Q: What does SevenNet-l3i5 (machine-learned potential) give for Ti₂PtNiSi₂ (space group Pmn2₁) ((010) biaxial strain, ε = -0.75%)?
A: The E_strained − E_unstrained is 1.272 meV per atom and the ⟨σ_∥⟩ (tension positive) is -1.917 GPa.

As measured, unstrained Fe0.5Ni0.5 (alloy, Fm-3m) has a saturation moment per atom of 1.56 μB (single crystal, 300 K, disordered, volume magnetization).
Task: estimate the PW91 result for tetrataenite (FeNi) ((001) biaxial strain, ε = +1%).
Answer: total magnetic moment per atom 1.62 Bohr magnetons per atom

Task: estimate the PET-MAD-S 1.6 (machine-learned potential) result for TiTa₂Nb₃N₆ (space group P3m1) ((0001) biaxial strain, ε = -0.8%).
Answer: volume per atom 10.5 Å³ per atom

Task: estimate the GGA-PBEsol result for AgSn₃ (space group Pm3̄m).
Answer: average v_F 8.334 10⁵ m/s

Q: What does LAK give for WMoN (space group I4₁md) (uniaxial strain ∥ [110]: +2%, transverse dimensions constant)?
A: The calculated bandgap is 0.00 eV.

Q: What does GGA-PBE give for pyrochlore Bi₂Ru₂O₇ ((110) biaxial strain, ε = -1.5%)?
A: The calculated bandgap is 0.00 eV.

Task: estimate the GGA-PBEsol result for SnSi₄C₅ (space group Imm2).
Answer: electron band mass 0.29 m_0

Task: estimate the LDA result for an atomically thin sheet of VNbS₄ (uniaxial Δa/a_0 = -2%, with a the shortest lattice vector) (remark: doubtful).
Answer: E_strained − E_unstrained 3.649 meV per atom and uniaxial stress (tension positive) -2.125 N/m

In experiments on Te2P2O9 (Cc), the volume is 13.21 Å³/atom (298 K, diffraction).
Task: estimate the PET-OMat-S (machine-learned potential) result for Te₂P₂O₉ (space group Cc).
Answer: volume per atom 13.9 Å³ per atom

Task: estimate the PET-OMat-S (machine-learned potential) result for PdNi (space group R-3m).
Answer: relative total energy (C2/m phase taken as zero) 33.29 meV per atom

Task: estimate the GGA-PBEsol result for Sr2HfPbO6 (space group C2/m) (remark: doubtful).
Answer: directionally averaged hole effective mass (harmonic mean) 2.189 m_0

In experiments on Al0.75Ga0.25N (alloy, wurtzite, P63mc), the band gap is 5.25 eV (film, 300 K, deep-UV photoluminescence).
Q: What does HSE06@PBE give for GaAl3N4 (space group Pm)?
A: The calculated lowest direct bandgap is 4.905 eV.

Q: What does r²SCAN0 give for orthorhombic La₂TiO₅ (-3% strain applied along the [100] axis)?
A: The calculated bandgap is 6.15 eV.

Task: estimate the r²SCAN result for Ru₂Rh (space group Cmcm) (-1.6% strain applied along the [100] axis).
Answer: calculated bandgap 0.00 eV

Task: estimate the GGA-PBEsol result for Al6P5As (space group P3m1) (+2% biaxial strain in the (0001) plane).
Answer: frequency of the lowest Γ-point optical mode (negative values denote imaginary frequencies) 56.03 cm-1 and average high-frequency dielectric constant 8.610

Task: estimate the GGA-PBE result for Sn₂Ge₇C₃ (space group P3m1).
Answer: formation energy 0.63 eV per atom

Q: What does HSE give for InGaSe₂ (space group P6̄m2)?
A: The calculated lowest direct bandgap is 1.290 eV.

Task: estimate the r²SCAN result for CrMnO4 (space group Cmmm) (remark: doubtful: it includes the strain energy of another functional's geometry).
Answer: formation energy -2.07 eV per atom

Q: What does GGA-PBE give for HfWO₅ (space group Pmn2₁) ((010) biaxial strain, ε = +1%)?
A: The directionally averaged hole effective mass (harmonic mean) is 3.522 m_0, the E_strained − E_unstrained is 3.084 meV per atom and the ⟨σ_∥⟩ (tension positive) is 3.577 GPa.

Task: estimate the PET-OMAD-S (machine-learned potential) result for berthierite (FeSb₂S₄) (space group Pnma) (+2.4% biaxial (001) strain at constant perpendicular cell length).
Answer: E_strained − E_unstrained 9.665 meV per atom and ⟨σ_∥⟩ (tension positive) 3.130 GPa

Q: What does GGA-PBE give for Ge₂Sb₂Te₅ (space group P1) (P1-type order, 56% pairs of dissimilar atoms)?
A: The volume per atom is 31.9 Å³ per atom.

Q: What does HSE give for a sheet of CdNiCl4?
A: The CBM depth below vacuum is 3.94 eV.

Q: What does rSCAN give for Zr3NbC4 (space group R-3m) (remark: doubtful: it includes the strain energy of another functional's geometry)?
A: The formation energy is -0.97 eV per atom.

Q: What does HSE06+D3(BJ) give for Al2PSb (space group R3m) (on the lattice of Al2AsSb)?
A: The calculated bandgap is 0.82 eV.